Simulation summary

ZrPdAg2 [I4/mmm] was studied in BEEF-vdW, where its average volume per atom equals 18.3 Å3/atom.
Within PBEsol, cubic LiMoOsAl [No. 216] (+2.4% (001) biaxial strain) is found to have an average volume per atom of 13.9 Å3/atom.
tetragonal TlAlS2 [No. 140] was studied in r²SCAN, where its ρ equals 4.935 g/cm3, its ⟨d_NN⟩ equals 2.454 Å, its unit-cell parameter a equals 8.135 Å, its c-axis lattice parameter equals 6.010 Å and its mean bond length between the Tl site and its 6 nearest neighbours equals 3.073 Å.
Within PBEsol, rhombohedral LaAlO3 [R-3c] is found to have a mean phonon thermal conductivity κ_ph at a temperature of 300 K of 8.183 W/m·K, a lattice thermal conductivity κ_⊥ (normal to c) at 300 K of 7.523 W/m·K, a c-axis phonon thermal conductivity κ_ph at T = 300 K of 9.502 W/m·K and an orientation-averaged phonon thermal conductivity at 300 K for isotopically pure material of 8.190 W/m·K. When it is measured, the thermal conductivity is 9 W/(m K) (295 K), the thermal conductivity is 11.5 W/(m K) (295 K, dc heated bar) and the thermal conductivity is 0.32 W/(cm K) (single crystal, substrate at superconducting YBCO bolometer operating temperature).
Within PBEsol, tetragonal MgCdGe2As4 [No. 82] (at 3 GPa) (remark: without LO-TO splitting) is found to have a top zone-centre optical mode of 313 cm^-1.
hexagonal Sr5Mg [No. 189] was studied in r²SCAN, where its ΔE_f equals 0.05 eV atom⁻¹.
orthorhombic ScAlTa2O8 [No. 65] was studied in HSE06, where its calculated smallest direct gap equals 3.939 eV.
tetragonal KLiMg2As2 [No. 99] was studied in PBEsol (remark: doubtful: the cell is unstable against strain in DFT), where its C11 equals 73.96 GPa, its C12 equals 1.93 GPa, its C13 equals 13.09 GPa, its C33 equals 25.39 GPa and its C44 equals -37.95 GPa.
Within optB88-vdW, CdRhPdZn [F-43m] is found to have an electronic DOS in a window of about ±0.2 eV centered on the Fermi energy of 0.231 states/eV per atom and a Fermi velocity averaged over the Fermi surface of 7.800 10⁵ m/s.
Within SCAN+rVV10, Al5Ga3O12 [P1] is found to have an average volume per atom of 8.6 Å3/atom.
orthorhombic Cs2AuAs [No. 63] (at 6 GPa) was studied in r²SCAN (remark: doubtful), where its mean electronic dielectric constant ε_∞ equals 7.879 and its directionally averaged long-wavelength refractive index equals 2.807.
monoclinic KNaZnO2 [No. 15] was studied in HSE06, where its calculated band-gap energy equals 3.40 eV.
Within LDA, tetragonal CrSnGe [No. 107] is found to have an electronic DOS in a window of about ±0.4 eV centered on the Fermi energy of 0.590 states/eV per atom and a highest phonon frequency at q = 0 for the cell used in the calculation of 276.0 cm^-1.
Within r²SCAN, tetragonal RuRh [No. 129] is found to have a bulk resistivity at room temperature of 8.9 micro-ohm cm.
Within HSE06, tetragonal AgCu5 [No. 123] (-0.75% uniaxial deformation along [110]) (remark: doubtful: the k-mesh, or the interpolation on it, may be too coarse) is found to have a ΔE vs. the undeformed cell of 0.010 meV atom⁻¹ and a tension-positive uniaxial stress of -0.324 GPa.
monoclinic InSbF6 [No. 12] (shear strain of +0.75% between the [100] and [010] directions) was studied in r²SCAN, where its mean electronic dielectric constant ε_∞ equals 2.594 and its directionally averaged long-wavelength refractive index equals 1.611.
rhombohedral LaHBrI [No. 160] was studied in vdW-DF-cx (remark: without LO-TO splitting), where its top zone-centre optical mode equals 994 cm^-1.
Within r²SCAN, Mg5SSeTe3 [R3m] is found to have a harmonic mean of the directional hole effective masses of 0.564 mₑ.
cubic CdPo [No. 216] was studied in PET-MAD-S 1.6 (machine-learned potential), where its average volume per atom equals 38.0 Å3/atom. Experiment gives CdPo (F-43m) a volume of 37.01 Å³/atom (diffraction).
cubic YNi [No. 221] was studied in r2SCAN+rVV10, where its average volume per atom equals 18.9 Å3/atom. In the lab, YNi (Pnma) shows a volume of 20.34 Å³/atom (diffraction).
Within rev-vdW-DF2, orthorhombic Hf2N [No. 58] is found to have an average volume per atom of 15.2 Å3/atom.
triclinic MgCdPbSiPAs3 [No. 1] was studied in SevenNet-0 (machine-learned potential), where its average volume per atom equals 27.1 Å3/atom.
KLi2P [Fm-3m] was studied in PBEsol, where its aggregate Young's modulus Y (VRH) equals 20.42 GPa and its Poisson's ratio (Hill) equals 0.401.
Within RPA@r2SCAN, orthorhombic AlGa3N4 [No. 38] is found to have a ΔE_f of -0.82 eV atom⁻¹.
Within r2SCAN+rVV10, tetragonal MgNi2Al [No. 123] (at the lattice parameters of MgPt2Al) is found to have a resistivity–mean free path product in the basal plane of 9.762 10⁻¹⁶ Ω m² and a ρ_0λ along c of 11.30 10⁻¹⁶ Ω m².
Within TM, orthorhombic Sr2Pd2Ag [No. 71] is found to have an average volume per atom of 24.1 Å3/atom.
Within PBEsol, orthorhombic W2RuPt [No. 65] is found to have a softest optical mode frequency at q = 0 (negative if unstable) of 79.10 cm^-1, an e-ph coupling constant of 0.360 and an electronic mean free path ℓ at 300 K of 10.23 nm.
tetragonal YScV2O8 [No. 82] ((001)-plane biaxial strain: +1.5%, cell clamped out of plane) was studied in PBEsol (remark: without LO-TO splitting), where its top zone-centre optical mode equals 808 cm^-1.
rhombohedral La2S3 [No. 167] was studied in PET-OMat-S (machine-learned potential), where its mean phonon thermal conductivity κ_ph at a temperature of 300 K equals 3.032 W/m·K, its lattice thermal conductivity κ_⊥ (normal to c) at 300 K equals 2.986 W/m·K, its c-axis phonon thermal conductivity κ_ph at T = 300 K equals 3.125 W/m·K and its orientation-averaged phonon thermal conductivity at 300 K for isotopically pure material equals 3.035 W/m·K. Measurements on La2S3 (phase not stated) find a thermal conductivity of 2.3 W/(m K) (293 K). Measurements on La2S3 (γ, Th3P4-defect structure, I-43d) find a thermal conductivity of 2.3 W/(m K).
Within r2SCAN+SOC, rhombohedral La2RuAlO6 [No. 148] is found to have an electronic DOS in a window of about ±0.4 eV centered on the Fermi energy of 0.315 states/eV per atom, a maximum spin magnetic moment on a single atom of 0.729 Bohr magnetons and a largest absolute orbital contribution to an atom's magnetic moment of 0.175 Bohr magnetons.
cubic BAs [F-43m] (+1% uniaxial strain along [001]) was studied in HSE06, where its calculated band-gap energy equals 1.77 eV. Experiment gives unstrained BAs (cubic (zinc blende), F-43m) a band gap of 1.82 eV (single crystal, 300 K, UV-visible absorption).
rhombohedral CaGeTe2 [No. 166] (at 3 GPa) was studied in LDA, where its average volume per atom equals 26.4 Å3/atom.